DFT results

Formula & Space group & System & lab value & Method & Remark & Result \\
\hline
Li2O(311) surface & Fm-3m, No. 225 & 18.0 Å film & bulk Li2O (Fm-3m): band gap = 8.0 eV & r²SCAN & - & calculated bandgap 3.12 eV \\
HgSe & Pnma, No. 62 & nanosheet, 3 layers & - & r2SCAN+D3(BJ) & - & hole effective mass m_h* harmonically averaged over directions 0.171 m_e \\
Y6CoCu5 & C2/m, No. 12 & Au substitutional on Cu (AuCu) (site 2 of 3), 1 in 10 & - & AM05 & - & mean density of states in a window of roughly ±0.4 eV centred on E_F 0.732 states/eV per atom \\
ordered MnNi5Al1.5Ga0.5 & Amm2, No. 38 & - & - & MACE-MPA-0 (machine-learned potential) & - & formation energy from the elements -0.33 eV atom⁻¹ \\
RbKCaH4 & I4mm, No. 107 & - & - & HSE & - & calculated E_g (direct) 4.545 eV \\
CoNi3 & I4/mmm, No. 139 & - & Co0.25Ni0.75 (alloy, Fm-3m): saturation moment per atom = 0.89 μB & HSE & doubtful: the run may have ended in a false, metastable or unconverged electronic or spin state & net magnetic moment μ 1.07 Bohr magnetons per atom \\
cobalt distannide (CoSn$_2$) & I4/mcm & Na-for-Co substitution, 1 in 8 & - & r²SCAN & - & mean density of states in a window of roughly ±0.4 eV centred on E_F 0.538 states/eV per atom \\
MgW4Ir5 & P4/mmm & (110) surface, 5.9 Å film & - & r2SCAN+D3(BJ) & doubtful & mean density of states in a window of roughly ±0.2 eV centred on E_F 0.719 states/eV per atom \\
ordered Hg0.2Zn0.8S0.8Se0.2 & Imm2, No. 44 & - & - & r²SCAN & - & formation energy from the elements -0.78 eV atom⁻¹ \\
Ti2SnS2SeTe3 & P1, No. 1 & - & - & DFT-LDA & - & mean density of states in a window of roughly ±0.4 eV centred on E_F 0.456 states/eV per atom \\
Nb4WSi3(101) surface & I4/mcm, No. 140 & 11.2 Å film & - & HSE & - & work function Φ 4.01 eV \\
wurtzite MgSe & P63mc & S substituting for Se, 2.78% S & - & HSE & - & unit cell dimension a 4.223 angstrom; c-axis length 6.802 angstrom; ⟨d_NN⟩ (dopant site, 4-fold coordination) 2.480 angstrom; relative change in volume per atom -0.417 % \\
ordered Sn0.125Ge0.875 & C2/m, No. 12 & neutral Ge vacancy (VGe) (site 1 of 5), 32-atom cell & - & r²SCAN & - & mean density of states in a window of roughly ±0.4 eV centred on E_F 0.169 states/eV per atom \\
Pb7S4Se3 & Cm, No. 8 & neutral Pb vacancy (VPb) (site 6 of 7), 42-atom cell & - & r²SCAN & - & average outward movement of the atoms coordinating the defect site 0.105 angstrom; largest displacement of a host atom 0.162 angstrom \\
4H-AgI & - & nanosheet, 4 layers & bulk AgI (phase not stated): band gap = 2.8 eV (298 K) & r2SCAN+D3(BJ) & - & calculated bandgap 2.06 eV \\
V3Fe & Pm-3n, No. 223 & Mn substitutional on Fe (Mn_{Fe}), 1 in 8 & - & HSE12s & - & mean density of states in a window of roughly ±0.4 eV centred on E_F 0.596 states/eV per atom \\